- Sc2Se3 (Pnma), (010) surface, 7.6 Å film: r²SCAN (remark: doubtful: it includes the strain energy of another functional's geometry) γ_surf 0.30 J m-2
- Hf4ZrC5 (Immm): r²SCAN ρ 11.43 g/cm3, average nearest-neighbour interatomic distance 2.318 Å, unit-cell edge length a 3.289 Å, lattice constant b 4.647 Å, length of lattice vector c 16.44 Å, mean bond length at the C site for 6-fold coordination 2.325 Å
- ordered Cd₀.₅Hg₀.₅Te (R3m), (112̄0) facet, 4.6-Å-thick slab: CHGNet 0.3.0 (machine-learned potential) γ_surf 0.05 J m-2
- SbBr₃ (R3̄), two-dimensional crystal, 2-layer slab: r2SCAN+D3(BJ) cleaving energy 0.16 J m-2
- ordered MgSn₀.₅Si₀.₅N₂ (I4̄), Zn_Mg (site 1 of 2), 1 out of 8: MACE-MPA-0 (machine-learned potential) ΔE_sub 1.51 eV
- ScInAlN3 (P3m1), neutral Al vacancy, 24-atom cell, from the pure elements: revPBE (remark: doubtful: it includes the strain energy of another functional's geometry) formation enthalpy 6.86 eV
- Sc₂O₂S (P6₃/mmc), neutral V_O, 30-atom cell, chemical potentials of the pure elements: r²SCAN formation enthalpy 6.29 eV
- ordered W₀.₅Mo₀.₅ (Cmmm), (010) facet, 6.7-Å-thick slab: rev-vdW-DF2 workfunction 4.95 eV
- Al3P2As (P3m1), (11-20) surface, 7.8 Å film: GGA-PBEsol computed lowest direct bandgap 1.365 eV
- ordered Hf₀.₇₅Zr₀.₂₅S₁.₂₅Se₀.₇₅ (Pm), two-dimensional crystal, 2-layer slab: PBE+D3(BJ) cleaving energy 0.43 J m-2
- ordered GaP₀.₅As₀.₅ (P3m1), (112̄0) facet, 5.9-Å-thick slab: PBE+D3(BJ) computed bandgap energy 0.97 eV; vs experiment: bulk GaP0.5As0.5 (alloy, F-43m): band gap 2.0 eV (300 K)
- zinc-blende Si₀.₅Ge₀.₅ (F4̄3m), (110) facet, slab thickness 21.8 Å, H-passivated: GLLB-SC computed lowest direct bandgap 1.338 eV
- ordered Zn₀.₂₅Cd₀.₇₅O (P4̄3m): GGA-PBE max. Γ phonon freq. (computed cell) 470.1 1/cm, alloy formation enthalpy from the F4̄3m parent compounds ZnO and CdO 13.26 meV per atom
- CsAg₃Cl₄ (Pm3̄m): GGA-PBEsol formation energy -0.55 eV per atom
- In₂Ga₄As₅N (Cm): PBE+D3 density of electronic states g(E) within roughly 0.4 eV on either side of the Fermi level 0.096 states/eV per atom
- ordered Ga₀.₈Al₀.₂P₀.₈As₀.₂ (Cm), neutral V_Ga (site 3 of 4), 30-atom cell, chemical potentials of the pure elements: GGA-PBEsol formation enthalpy 4.37 eV
- ordered Mo₀.₅W₀.₅Se₂ (P6̄m2), Bi_Se (next to 3 Mo), 1 out of 16: r2SCAN+rVV10 (remark: doubtful) net spin magnetic moment per cell 0.911 μB
- Cr₂Tl (I4/mmm), (100) facet, 4.5-Å-thick slab: r²SCAN (remark: doubtful) γ_surf 1.40 J m-2
- ordered Sn₀.₅Ge₀.₅O₂ (Cmmm), neutral V_O (next to 1 Ge and 2 Sn), 24 atoms/cell: r²SCAN computed largest spacing between adjacent energy levels near the Fermi level 1.825 eV, computed gap between the highest occupied and lowest unoccupied levels 1.825 eV
- GaAl₂P₃ (P3m1), (112̄0) facet, 3.9-Å-thick slab: HSE06@PBE electron affinity χ 3.47 eV
- In₄Sn₃Pb (I4̄2m): GGA-PBEsol ρ 7.838 g/cm3, average nearest-neighbour interatomic distance 3.015 Å, unit-cell edge length a 8.276 Å, length of lattice vector c 6.326 Å, mean bond length at the Sn site for 6-fold coordination 3.052 Å, mean bond length at the Pb site for 6-fold coordination 3.155 Å
- cubic Co₃O₄, neutral V_Co (4-fold site), 28 atoms/cell: GGA-PBEsol (remark: not the ground state) average nearest-neighbor outward relaxation at the defect site 0.075 Å, max. displacement of host atoms 0.076 Å
- zinc-blende GaN (F4̄3m), (110) facet, 9.7-Å-thick slab: GGA-PBE E_vac − E_VBM 5.76 eV; vs experiment: GaN (P63mc): ionisation energy 7.5 eV (p-type; sum of electron affinity and band gap)
- BeZnGe₂As₂P₂ (C2): PET-MAD-S 1.6 (machine-learned potential) transverse acoustic velocity vT in polycrystalline form 3.324 km s⁻¹, θD^el 403.9 K
- GeBi₂Te₄ (R3̄m): rVV10 formation energy -0.19 eV per atom; vs experiment: formation enthalpy -114 kJ/mol
- GaAlO3 (Cm), neutral Ga vacancy (6-fold site), 30-atom cell, from the pure elements: RPBE (remark: doubtful: it includes the strain energy of another functional's geometry) formation enthalpy 8.51 eV
- ordered Bi₂S₁.₅Te₁.₅, two-dimensional crystal: GGA-PBE E_vac − E_VBM 5.56 eV
- PdS (P4₂/mmc): r²SCAN K0 111 GPa
- testibiopalladite (PdSbTe), (001) facet, 13.3-Å-thick slab: GGA-PBE density of electronic states g(E) within roughly 0.2 eV on either side of the Fermi level 0.447 states/eV per atom
- ordered Al₀.₅Ga₀.₅ (P4/mmm): rSCAN (remark: doubtful: it includes the strain energy of another functional's geometry) mixing energy relative to Al and Ga in the Fm3̄m structure 38.64 meV per atom
- ordered In₀.₅Ga₀.₅As (P3m1), Ge_In (site 1 of 2), 1 out of 8: r²SCAN unit-cell edge length a 4.148 Å, length of lattice vector c 13.65 Å, mean dopant-site bond length (CN = 4) 2.502 Å, relative change in volume per atom -0.662 %
- Zr4Al2CS (P-3m1), P substituting for C, 1 in 4: GGA-PBEsol ΔE_sub -0.42 eV